MACE-MPA-0 (machine-learned potential) gives BaTa₂O₆ (barium metatantalate) (C2/m) a B0 of 86 GPa.
r2SCAN meta-GGA predicts that orthorhombic barium disilicide has a lattice parameter along the a axis of 9.023 angstrom, a cell length b of 6.756 angstrom and a lattice constant c of 11.61 angstrom. Experiment gives it a = 8.92, b = 6.75, c = 11.57 Å (diffraction, on the paper's own axes).
HSE06 hybrid DFT predicts that In5 Sn1 (R32) has a calculated band gap Eg of 0.00 eV.
DFT (PBEsol) predicts that Cd1 Li2 Se1 Si1 Te3 (Cm) (remark: doubtful) has an electron band mass of 0.23 m_0.
rVV10 gives a nanosheet of beta-copper(I) iodide (P3̄m1) (2-layer stack) a hole effective mass (harmonic mean over directions) of 0.512 m_0.
rVV10 predicts that a nanosheet of Bi1 Sb3 Se4 Te2 (Cm) (1 ML) has an E_form of -0.13 eV/atom.
DFT (PBEsol) predicts that neutral interstitial C (Cᵢ) in Fe4 La1 O12 Sr3 (Im3̄m) (calculated in a cell of 40 atoms) has a density of states within about 0.4 eV of the Fermi energy of 0.364 states/eV per atom, a degree of spin polarisation around EF of -49.74 % and a largest local magnetic moment (spin contribution) of 2.823 μ_B.
r2SCAN meta-GGA predicts that a (110)-oriented surface of Fe2 V1 W1 (P4/mmm) (d_slab = 3.9 Å) (remark: doubtful) has a net spin moment of 0.54 μ_B/atom.
SCAN+rVV10 gives a (101)-oriented surface of Al3 Pt1 Ru2 (P4/mmm) (d_slab = 11.4 Å) an electron work function of 4.06 eV.
SG4 gives a neutral Zr-on-Ti antisite in Zr2TiAu (P4/mmm) (32-atom cell, from the pure elements) (remark: doubtful: it includes the strain energy of another functional's geometry) a defect formation enthalpy ΔHf of -0.12 eV.
HSE06 hybrid DFT predicts that a neutral S-on-Sb antisite (site 3 of 4) in a sheet of Sb4STe5 (20-atom cell, from the pure elements) (remark: doubtful: it includes the strain energy of another functional's geometry) has a defect formation enthalpy ΔHf of 1.33 eV.
DFT (PBEsol) gives In1 La3 Pt3 Sn2 (Amm2) a B0 of 104 GPa.
PET-OMAD-S (machine-learned potential) predicts that a substitutional Zr impurity at the Ca site (Zr_Ca) (20-fold site) in Au7 Ca3 Pd2 (C2/m) (1 of 9 replaced) has an energy of substitution of 1.58 eV.
DFT (PBEsol) gives a (100)-oriented surface of Ag2 S1 Te1 (Cmc2₁) (d_slab = 11.1 Å) an ionization potential (IP) of 4.71 eV.
r2SCAN meta-GGA predicts that a (110)-oriented surface of Rh1 Ti2 W1 (P4/mmm) (d_slab = 4.4 Å) has a surface formation energy of 2.50 J m-2.
DFT (PBEsol) predicts that a substitutional Ni impurity at the Co site (Ni_Co) (6-fold site) in Ta₆Co₇ mu phase (1 of 28 replaced) has an energy of substitution of -0.02 eV.
rMS-RPBEl predicts that a neutral missing Ga atom (V_Ga) (4-fold site) in Ba2 Ga3 Pt4 Sb1 (C222) (30-atom supercell, referenced to the pure elements) (remark: doubtful: it includes the strain energy of another functional's geometry) has a defect formation enthalpy ΔHf of 1.24 eV.
DFT (PBEsol) gives a (101̄0)-oriented surface of Ca3 In3 Pt2 (P6̄2m) (d_slab = 12.7 Å) a surface formation energy of 0.97 J m-2.
r2SCAN+rVV10 predicts that Al1 Ga1 N1 P1 (P4̄m2) (remark: doubtful: the average over energy may be far from the value at the Fermi level itself, and can even change the other way) has a density of states within about 0.4 eV of the Fermi energy of 0.079 states/eV per atom.
DFT-LDA predicts that Nb2 Pt1 S10 Sn2 (Cm) (remark: doubtful: the gap is so narrow that the bands may be crossed or inverted) has a calculated band gap Eg of 0.09 eV.
r2SCAN meta-GGA predicts that a substitutional Cu impurity at the Fe site (Cu_Fe) in Fe2 Nb1 (Fd3̄m) (1 of 16 replaced) (remark: doubtful) has a net magnetic moment of the simulation cell (spin only) of 31.11 μ_B.
HSE06 hybrid DFT predicts that Pb6 S1 Te5 (P1̄) has a calculated largest gap near EF of 1.127 eV and a calculated E_LUMO − E_HOMO of 1.127 eV.
MACE-MPA-0 (machine-learned potential) predicts that Ru substituting for Fe in FePt2Cu (Pmmm) (1 in 8) has an energy of substitution of 1.36 eV.
HSE06 hybrid DFT gives a neutral As vacancy (site 1 of 6) in GaAl2As3 (Pm) (24-atom cell) a calculated E_LUMO − E_HOMO of 0.000 eV.
DFT (PBEsol) gives a (100)-oriented slab of Ca3 Mg2 Zn2 (~11 Å thick, indexed on the ordered crystal's axes) a lattice parameter along the a axis of 4.542 angstrom, a cell length b of 7.411 angstrom, a nearest-neighbor distance averaged over all atoms of 2.845 angstrom and a thickness between the outermost atoms of 9.164 angstrom.
mBEEF predicts that Bi substituting for Se (next to 1 Mo and 2 W) in W2TiMoSe8 (Pmm2) (1 in 16) (remark: doubtful: it includes the strain energy of another functional's geometry) has an energy of substitution of 2.18 eV.
AM05 predicts that Ga substituting for Al in Zr2Al2Si2C5 (R-3m) (25% Ga) has a density of states within about 0.4 eV of the Fermi energy of 0.135 states/eV per atom.
DFT (PBEsol) predicts that MgIn2 (C2/c) has a B0 of 45 GPa.
r2SCAN meta-GGA gives a (010)-oriented slab of Au4 Hf1 Sc1 (~9 Å thick ({100} of the parent tetragonal lattice), outermost Au replaced by Hg) a density of states within about 0.2 eV of the Fermi energy of 0.504 states/eV per atom.
HSEsol predicts that a (101̄0)-oriented surface of Ni2 Sn1 Zr1 (P6₃/mmc) (d_slab = 3.7 Å) (remark: doubtful: it includes the strain energy of another functional's geometry) has a surface formation energy of 2.40 J m-2.
mBEEF predicts that neutral antisite Cr on the Al sublattice (Cr_Al) in Al1 Cr1 N2 Ti4 (P6̄m2) (32-atom supercell, referenced to the pure elements) (remark: doubtful: it includes the strain energy of another functional's geometry) has a defect formation enthalpy ΔHf of 1.63 eV.
DFT (PBEsol) predicts that Ir5 P1 Zr1 (P4/mmm) has a density of states within about 0.4 eV of the Fermi energy of 0.595 states/eV per atom.